## tetragonal SrSiAs₂ (space group #122)
GGA-PBEsol results
volume per atom: 24.7 Å3/atom

## rhombohedral TiSnPtS₆ (space group #146), under 8 GPa
r²SCAN+D3(BJ) results
a-axis length: 6.004 Å
lattice parameter c: 15.49 Å
theoretical density: 5.708 g/cm³
nearest-neighbor distance averaged over all atoms: 2.394 Å
shortest S–neighbor distance in the first coordination shell: 2.376 Å
longest S–neighbour distance in the first coordination sphere: 2.519 Å

## tetragonal ordered Mg₀.₅Zn₀.₅Hf (space group #99)
HSE results
computed bandgap: 0.00 eV

## SrLi2GeS2Se2 (space group C2), -1% biaxial strain in the (001) plane
MS0 results
E_strain: 1.588 meV atom⁻¹
average of the two in-plane principal stresses (tension taken as positive): -0.945 GPa

## Cd4MgS4Se (space group R3m)
PET-OMat-S (machine-learned potential) results
bulk modulus: 51 GPa

## NiSi2 (space group Fm-3m), -1.5% biaxial strain in the (110) plane
r²SCAN results
average DOS within approximately ±0.2 eV of the Fermi level: 0.270 states/eV per atom
average Fermi velocity: 6.455 10⁵ m/s
isotropically averaged Drude plasma energy: 5.364 eV
orientation-averaged ρλ product: 13.62 10⁻¹⁶ Ω m²
E_strain: 5.652 meV atom⁻¹
average of the two in-plane principal stresses (tension taken as positive): -4.585 GPa
observed: unstrained NiSi2 (Fm-3m): plasma energy = 4.6 eV

## rutile-type RuO₂
r²SCAN results
a-axis length: 4.480 Å
lattice parameter c: 3.107 Å
theoretical density: 7.088 g/cm³
nearest-neighbor distance averaged over all atoms: 1.934 Å
shortest O–neighbor distance in the first coordination shell: 1.934 Å
longest O–neighbour distance in the first coordination sphere: 1.984 Å
observed: a = 4.49, c = 3.106 Å, density = 7 g/cm³

## triclinic Sc₃CuO₆ (space group #2), with the lattice vectors of Gd₃CuO₆
GGA-PBEsol results
nearest-neighbor distance averaged over all atoms: 2.003 Å
mean first-shell distance ⟨R⟩ for the Sc site: 2.304 Å

## monoclinic SeS₂ (space group #5)
HSE06+D3(BJ) results
computed lowest direct band-gap energy E_dir: 2.800 eV

## In3Ga2Al2As7 (space group I-4m2)
DFT-LDA results
remark: doubtful: the gap is so narrow that the bands may be inverted
CBM effective mass: 0.03 m₀

## orthorhombic WAl₂ (space group #63)
LAK results
volume per atom: 15.3 Å3/atom

## K2AlTlI6 (space group R3)
DFT-LDA results
formation energy from the elements: -1.23 eV atom⁻¹

## trigonal BeCd₂S₃ (space group #164)
LDA+U results
remark: without LO-TO splitting
highest Γ-point phonon frequency: 394 cm^-1

## orthorhombic Ca₂SnS₃ (space group #71)
r²SCAN results
theoretical density: 3.431 g/cm³
nearest-neighbor distance averaged over all atoms: 2.852 Å
a-axis length: 4.058 Å
unit-cell parameter b: 5.738 Å
lattice parameter c: 12.26 Å
average of the 6 shortest interatomic distances from the Ca site: 2.861 Å

## 1T-GeTe2 (space group P-3m1)
r²SCAN+rVV10 results
lowest optical phonon frequency at Γ (imaginary shown as negative): 110.0 cm^-1

## orthorhombic Mo₂Pd₅Ir (space group #38), strained +2.25% in shear between [100] and [001]
SevenNet-0 (machine-learned potential) results
lowest optical phonon frequency at Γ (imaginary shown as negative): 62.84 cm^-1